Formula & Symmetry & System & Functional & Remark & Result & expt. \\
\hline
AlB$_3$P$_4$ & Imm2 & - & PBE+D3(BJ) & - & density 2.247 g/cm3; avg. NN distance r$_{NN}$ 1.911 Å; unit-cell edge length a 3.339 Å; cell length b 13.56 Å; unit-cell parameter c 5.984 Å; d$_{avg}$ (P site to first-shell neighbours) 1.913 Å & - \\
Ge$_2$SSe & Pmn2$_1$ & +1.6% biaxial strain in the (010) plane, other dimensions held & PBE0@PBE & - & calculated smallest direct gap 2.359 eV & unstrained Ge2SSe (alloy, Pnma): smallest direct gap = 1.38 eV (polarised absorption and photoreflectance) \\
RbCeOSe & Pmm2 & - & MACE-MPA-0 (machine-learned potential) & - & formation energy per atom -1.97 eV per atom & - \\
Sr$_2$ZrFeO$_6$ & Fm-3m & -0.8% uniaxial strain along [110] & DFT-PBE & - & net spin moment 0.20 μB/atom & - \\
monoclinic Cr$_3$Se$_4$ & - & -2% uniaxial strain along [010] & MS2 & - & net spin moment 1.41 μB/atom & - \\
AgCu$_{11}$Al$_4$ & P-4m2 & +1% biaxial strain in the (001) plane & DFT-PBE & - & lattice strain Δd/d$_0$ of the (001) planes -1.440 % & - \\
Pb2CoHgO4 & P4/mmm & - & DFT (r2SCAN) & - & DOS within ~0.2 eV of E$_F$ 0.434 states/eV per atom; spin polarisation near the Fermi level -67.84 %; maximum site-projected spin moment 1.474 μ_B & - \\
V$_3$Mn$_3$Sn$_2$ & P-6m2 & +1.6% biaxial strain in the (0001) plane & revPBE & - & DOS within ~0.2 eV of E$_F$ 0.823 states/eV per atom; spin polarisation near the Fermi level 21.64 %; maximum site-projected spin moment 1.348 μ_B & - \\
CaMg$_{14}$Nb & P-6m2 & +1.6% biaxial strain in the (0001) plane & WC & - & DOS within ~0.4 eV of E$_F$ 0.605 states/eV per atom & - \\
GeSe & - & isolated sheet, -2% biaxial strain in its plane & DFT-PBEsol & doubtful: the k-points may have missed a band edge, or a crossing of bands & ionization potential (IP) 3.99 eV & - \\
Zr$_2$WVSe$_8$ & - & isolated sheet & hybrid DFT (HSE06) & doubtful: this k-mesh is coarse for a metal & electron work function 5.51 eV & - \\
marcasite FeTe$_2$ & Pnnm & - & rev-vdW-DF2 & doubtful & DOS within ~0.2 eV of E$_F$ 0.119 states/eV per atom & - \\
wurtzite ZnS & P63mc & started as wurtzite & PBE+D3(BJ) & - & calculated smallest direct gap 2.293 eV & band gap = 3.91 eV (2H, 2 K, gap at Gamma) \\
L12 LaPd$_3$ & Pm-3m & - & PET-MAD-S 1.6 (machine-learned potential) & - & atomic volume 18.5 A^3/atom & volume = 18.85 Å³/atom (diffraction) \\
ScAlN$_2$ & P3m1 & - & SevenNet-l3i5 (machine-learned potential) & - & K$_0$ 154 GPa & - \\
CaPbP & P-6m2 & - & MACE-MPA-0 (machine-learned potential) & - & atomic volume 27.2 A^3/atom & - \\
SnSi$_3$ & Fmm2 & - & DFT (LDA) & without LO-TO splitting & highest optical phonon frequency at Γ 487 cm-1 & - \\
GeS2O6 & P21/c & - & DFT-PBE & - & K$_0$ 43 GPa & - \\
La2PtAlSn2 & Imm2 & - & rev-vdW-DF2 & - & atomic volume 27.1 A^3/atom & - \\
wurtzite GaP & - & - & DFT-PBE & - & K$_0$ 76 GPa & GaP (F-43m): bulk modulus = 89.3 GPa \\
CdSnTe2 & P-6m2 & - & hybrid DFT (HSE06) & - & calculated band gap 0.00 eV & - \\
Sr$_3$ZrTi$_2$O$_9$ & P-3m1 & - & WC & without LO-TO splitting & highest optical phonon frequency at Γ 851 cm-1 & - \\
MgZnSe$_2$ & R-3m & - & DFT (r2SCAN) & - & atomic volume 19.7 A^3/atom & - \\
CuSn$_3$O$_4$ & P4mm & +2% biaxial strain in the (001) plane & r2SCAN+rVV10 & - & calculated band gap 0.00 eV & - \\